Computed values

We ran GGA-PBEsol on K5AgSe3 (P-62m) (remark: without LO-TO splitting) and found that its top optical phonon is 173 cm-1.
We ran PBE+D3(BJ) on ordered HfS<sub>1.5</sub>Se<sub>0.5</sub> (No. 156) and found that its density is 6.601 g/cm³, its mean distance to the nearest neighbour is 2.563 Å, its lattice constant a is 3.636 Å and its mean distance from the Hf site to its 6 nearest neighbours is 2.574 Å.
When AuAg<sub>2</sub>Sb (No. 187) is calculated with GGA-PBE, the calculated band gap is 0.00 eV.
When ordered MgSe<sub>0.5</sub>Te<sub>0.5</sub> (No. 160) is calculated with AM05 (remark: without LO-TO splitting), the top optical phonon is 295 cm-1.
We ran SCAN on Hf<sub>3</sub>TiAlSi<sub>3</sub> (No. 6) and found that its density of states within about 0.2 eV of the Fermi level is 0.402 states/eV per atom.
When demicheleite-(Br) (BiSBr) (Pnma) (+3.6% uniaxial strain along [010], other dimensions held) is calculated with LDA (remark: doubtful), the hole mass (harmonic mean over directions) is 1.419 m_e.
When ordered Mg<sub>0.25</sub>Cd<sub>0.25</sub>Zn<sub>0.5</sub>O (No. 1) (P1 site ordering, fraction of unlike pairs = 73%) is calculated with PBE+D3(BJ), the hole mass (harmonic mean over directions) is 0.649 m_e.
We ran PET-MAD-S 1.6+D3(BJ) (machine-learned potential) on fluorite MgF<sub>2</sub> and found that its volume is 9.8 Å³/atom. In experiments on MgF2 (P42/mnm), the volume is 10.87 Å³/atom (diffraction).
When SrPt2As2 (P4/nmm) is calculated with BLYP, the density of states within about 0.2 eV of the Fermi level is 0.563 states/eV per atom.
We ran AM05 on rhombohedral LaAlO<sub>3</sub> (No. 167) and found that its calculated smallest direct gap is 3.917 eV. Experiment gives LaAlO3 (R-3c) a band gap of 5.6 eV (single crystal, optical measurement).
When ordered Hf<sub>0.5</sub>Ti<sub>0.5</sub>N (No. 8) is calculated with SevenNet-0 (machine-learned potential), the shear modulus (Hill average) is 110.5 GPa, the Young's modulus (Hill average) is 293.8 GPa, the highest zone-centre vibration of the computed cell is 573.0 cm⁻¹, the energy relative to the C2/m order is 3.085 meV/atom, the Poisson's ratio (Hill average) is 0.329 and the longitudinal speed of sound in a polycrystal is 6.641 km/s.
When TiTaSi<sub>2</sub> (No. 25) is calculated with MACE-MPA-0 (machine-learned potential), the bulk modulus is 115 GPa.
We ran r²SCAN on erniggliite (Tl<sub>2</sub>As<sub>2</sub>SnS<sub>6</sub>) (uniaxially strained by +0.5% along [0001]) and found that its calculated smallest direct gap is 1.409 eV. Experiment gives unstrained Tl2As2SnS6 (P-3) an optical gap of 1.68 eV (at an unstated temperature, by diffuse reflectance).
When ZnCd5Te6 (P31m) (+2% biaxial strain in the (0001) plane) is calculated with r²SCAN, the strain normal to the (0001) plane is -1.379 %.
We ran optB86b-vdW on MnFePd<sub>6</sub> (No. 123) and found that its volume is 14.5 Å³/atom.
We ran GGA-PBEsol on ordered Ge<sub>0.75</sub>Sn<sub>0.25</sub> (No. 115) (-2% (100) biaxial strain) and found that its calculated band gap is 0.00 eV.
We ran GGA-PBEsol on GaAl<sub>2</sub>PAs<sub>2</sub> (No. 156) (-2.4% (0001) biaxial strain) and found that its strain normal to the (0001) plane is 1.284 %.
When YScAlN<sub>3</sub> (No. 44) (at a pressure of 12 GPa) is calculated with GGA-PBE (remark: doubtful), the mean electron mass is 0.27 m_e.
We ran r2SCAN+D3(BJ) on SbNbS<sub>4</sub> (No. 82) and found that its hole mass (harmonic mean over directions) is 0.519 m_e.
We ran PBE+D3(BJ) on Cd2I3Cl (R-3m) and found that its energy of formation is -0.93 eV/atom.
We ran LDA on Mo<sub>6</sub>C<sub>5</sub> (No. 12) and found that its density is 8.795 g/cm³, its mean distance to the nearest neighbour is 2.070 Å, its lattice constant a is 5.284 Å, its lattice constant b is 9.180 Å, its lattice constant c is 5.256 Å and its β of the conventional cell is 109.7 °.
When Sn<sub>2</sub>ZnTe<sub>3</sub> (No. 164) is calculated with PET-OMAD-S (machine-learned potential), the volume is 27.9 Å³/atom.
We ran GGA-PBE on CTiO<sub>4</sub> (No. 65) (remark: without LO-TO splitting) and found that its top optical phonon is 853 cm-1.
We ran WC on In (No. 139) (at a pressure of 3 GPa) and found that its resistivity times mean free path, ρλ (in the basal plane) is 6.385 10⁻¹⁶ Ω m² and its resistivity times mean free path, ρλ (along c) is 7.056 10⁻¹⁶ Ω m².
When CrTaS<sub>4</sub> (No. 65) is calculated with GGA-PBE, the net moment is 0.44 μB/atom.
We ran PET-MAD-S 1.6 (machine-learned potential) on YSc<sub>4</sub>N<sub>5</sub> (No. 166) and found that its elastic constant C44 is 155.7 GPa, its Poisson's ratio (Hill average) is 0.169, its longitudinal speed of sound in a polycrystal is 9.050 km/s, its transverse speed of sound in a polycrystal is 5.711 km/s and its elastic Debye temperature is 819.2 K.
We ran PBE+D3(BJ) on TlGaSSe (P3m1) and found that its energy of formation is -0.37 eV/atom.
We ran GGA-PBE on IrSi (Pm-3m) and found that its density of states within about 0.2 eV of the Fermi level is 1.188 states/eV per atom.
When ordered W<sub>0.5</sub>Mo<sub>0.5</sub>N (No. 164) is calculated with r²SCAN, the density of states within about 0.2 eV of the Fermi level is 0.431 states/eV per atom and the mean Fermi velocity is 7.532 10⁵ m/s.
When ordered Mg<sub>0.5</sub>Zn<sub>0.5</sub>Ga<sub>0.5</sub>Al<sub>1.5</sub>O<sub>4</sub> (No. 160) (-1.6% (0001) biaxial strain) is calculated with GGA-PBEsol (remark: doubtful), the hole mass (harmonic mean over directions) is 1.145 m_e.
We ran r2SCAN+D3(BJ) on ordered PtS<sub>0.75</sub>Se<sub>1.25</sub> (No. 156) (P3m1 site ordering, fraction of unlike pairs = 25%) (remark: doubtful: the gap is so narrow that the bands may be crossed or inverted) and found that its calculated band gap is 0.05 eV.
When IrSn<sub>2</sub> (No. 225) (at a pressure of 1 GPa) is calculated with SevenNet-l3i5 (machine-learned potential) (remark: without LO-TO splitting), the top optical phonon is 96 cm-1.